Computed values

| crystal | symmetry | system | functional | remark | computed VBM–CBM gap [eV] | lab value |
|---|---|---|---|---|---|---|
| strontium aluminum arsenide Sr3Al2As4 | #12 | - | r²SCAN0 | - | 1.4 | - |
| potassium actinium tin selenide KAcSn2Se4 | #139 | - | HSE06 | - | 0.6 | - |
| CaTlSbBr3Cl3 | #1 | - | ωB97X | - | 7.7 | - |
| Y2Si3Al3 | Pmmm | - | r²SCAN+SOC | - | 0.0 | - |
| manganese oxide MnO | #186 | in the unit cell of CdO | r²SCAN | - | 0.0 | unstrained MnO (Fm-3m): band gap = 3.9 eV |
| Mg6GeO8 | #225 | under an applied pressure of 3 GPa | HSE06 | - | 6.3 | - |
| BeMgSi2As4 | #121 | in the unit cell of BeMgGe2As4 | HSE06 | - | 0.9 | - |
| Mg2GeSiN4 | I-4 | - | evGW@r²SCAN | - | 5.3 | - |
| half-Heusler TiPtGe | #216 | uniaxial strain ε = -1% along [001] | HSE06 | - | 1.6 | - |
| Hf2S2SeTe | #156 | - | HSE06 | - | 0.0 | - |
| Ag2TlBSe4 | I-4 | - | HSEsol | - | 0.8 | - |
| zirconium tantalum titanium silicide ZrTaTiSi6 | #3 | - | HSE06 | - | 0.0 | - |
| Y3As2Bi | #164 | (0001) in-plane biaxial strain of -1.6% | HSE06 | - | 0.0 | - |
| AuSn2 | R-3m | +1.5% shear strain between [11-20] and [0001] | rVV10 | - | 0.0 | unstrained AuSn2 (Pbca): band gap = 0 eV (a metal, no gap) |
| indium hydride InH3 | #71 | - | r²SCAN+D3(BJ) | - | 0.0 | - |
| MgZnSeTe | #160 | - | DD-r²SCANH | - | 3.1 | - |
| MoSeTe | #160 | (0001) in-plane biaxial strain of +3% | vdW-DF-cx | - | 0.4 | - |
| Au2SbAsS4 | #1 | - | HSEsol | - | 1.7 | - |
| barium vanadium oxide BaV2O6 | #21 | - | N12 | - | 2.7 | - |
| Mg2OS | #59 | (001) in-plane biaxial strain of +1.6% | PBEsol | - | 3.0 | - |
| K2SeCl4 | #139 | in the unit cell of K2TeCl4 | PBE0 | - | 4.2 | - |
| strontium lithium fluoride SrLi6F8 | #148 | - | r²SCAN+D3(BJ) | - | 8.4 | - |
| FeRuIr6 | Cmmm | - | HSE06 | not the ground state | 0.0 | - |
| Mg2SSe | #166 | under an applied pressure of 5 GPa | RS-DDH | - | 3.2 | - |